First-principles data

## rhombohedral V2AuC (space group R3m)
PBEsol results
computed band gap: 0.00 eV

## trigonal AgLi2LaP2 (space group P-3m1), -3% uniaxial deformation along [0001]
HSE06 results
remark: doubtful: the k-points may have missed a band edge, or a crossing of bands
computed band gap: 0.84 eV

## orthorhombic IrRu3 (space group Cmmm)
LDA results
computed band gap: 0.00 eV

## Heusler MnFe2Si
LDA results
computed band gap: 0.00 eV

## trigonal ordered SnS1.25Se0.75 (space group P3m1)
HSE06+D3(BJ) results
computed band gap: 1.47 eV
lab value: SnS1.25Se0.75 (alloy, P-3m1): optical gap = 1.71 eV (300 K, piezoreflectance)

## hexagonal Pd2Te (space group P6_3/mmc)
HSE06 results
computed band gap: 0.00 eV

## cubic Li2AuGe (space group F-43m)
optB86b-vdW results
computed band gap: 0.00 eV

## monoclinic NbV3O10 (space group Pm)
HSE06+D3(BJ) results
computed band gap: 2.88 eV

## ZnAlSbTe (space group R3m)
TPSSh results
computed band gap: 1.89 eV

## zinc-blende beryllium monosulfide (space group F-43m), +1.5% isotropic strain within the (001) plane
DD-r2SCANH results
computed band gap: 4.50 eV
lab value: unstrained BeS (F-43m): band gap = 5.5 eV

## rhombohedral HfPt2S6 (space group R-3)
DD-RSH-CAM results
computed band gap: 2.24 eV

## cubic V4Co4SiGe3 (space group P-43m), pressure: 4 GPa
revM11 results
computed band gap: 5.84 eV

## tetragonal AuInAg2 (space group P4/mmm), in the unit cell of AuInSn2
MS2 results
computed band gap: 0.00 eV

## triclinic Fr2Ag3Au3S4 (space group P-1)
HSE06 results
computed band gap: 2.46 eV

## rhombohedral SrLiCu2 (space group R-3m)
sX-LDA results
computed band gap: 0.00 eV

## monoclinic SeS2 (selenium disulphide) (space group C2)
r2SCAN+D3(BJ) results
computed band gap: 1.74 eV